{"compound": "Cr2Se2Te", "system": "2D form, 2L, θ = 180°, Te atop Cr", "method": "LDA+U", "largest atomic spin magnetic moment [μB]": 3.262}
{"compound": "cobalt(II) bromide", "system": "2D form", "method": "LDA+U", "largest atomic spin magnetic moment [μB]": 2.567}
{"compound": "chromium diselenide", "system": "2D form, 2L, θ = 180°, Se atop Se", "method": "HSE06", "largest atomic spin magnetic moment [μB]": 2.925}
{"compound": "TaCrP2", "space_group": "Imm2", "method": "PBEsol", "remark": "doubtful", "largest atomic spin magnetic moment [μB]": 0.000}
{"compound": "Bi2AlRuO6", "space_group": "R3, #146", "system": "2/2 superlattice", "method": "r2SCAN", "largest atomic spin magnetic moment [μB]": 0.835}
{"compound": "CrPCl", "system": "2D form, 2L, θ = 180°, P atop Cr", "method": "HSE06", "largest atomic spin magnetic moment [μB]": 2.884}
{"compound": "vanadium disulfide", "system": "2D form", "method": "LDA", "largest atomic spin magnetic moment [μB]": 0.001}
{"compound": "iron(II) bromide", "system": "2D form", "method": "HSE06", "largest atomic spin magnetic moment [μB]": 3.632}
{"compound": "MnS2", "system": "sheet", "method": "HSEsol", "remark": "not the ground state", "largest atomic spin magnetic moment [μB]": 3.181}
{"compound": "MnPtTe2", "space_group": "Pmma, #51", "method": "HSE06", "largest atomic spin magnetic moment [μB]": 4.027}
{"compound": "ZnMnSe2", "space_group": "P3m1, #156", "method": "PBE", "largest atomic spin magnetic moment [μB]": 4.347}
{"compound": "VTeSe", "system": "2D form, 2L, θ = 180°, Se atop V", "method": "PBE", "largest atomic spin magnetic moment [μB]": 0.862}
{"compound": "CoFe", "space_group": "P-6m2", "method": "RPBE", "remark": "doubtful", "largest atomic spin magnetic moment [μB]": 1.462, "measured": "CoFe (ordered CsCl type, Pm-3m): ordered moment 3.05 μB (for Fe, approximate)"}
{"compound": "MnSO4", "space_group": "Cmcm", "method": "PBE+U", "largest atomic spin magnetic moment [μB]": 4.697, "measured": "ordered moment 4.8 μB (for Mn, 4.2 K, neutron powder diffraction)"}
{"compound": "VCrS4", "space_group": "I-4, #82", "system": "1/1 superlattice", "method": "PBE", "largest atomic spin magnetic moment [μB]": 2.218}
{"compound": "half-Heusler GdPtBi", "method": "HSEsol", "largest atomic spin magnetic moment [μB]": 6.917, "measured": "ordered moment 7.6 μB (half-Heusler (MgAgAs type), for Gd, 0 K, neutron powder diffraction)"}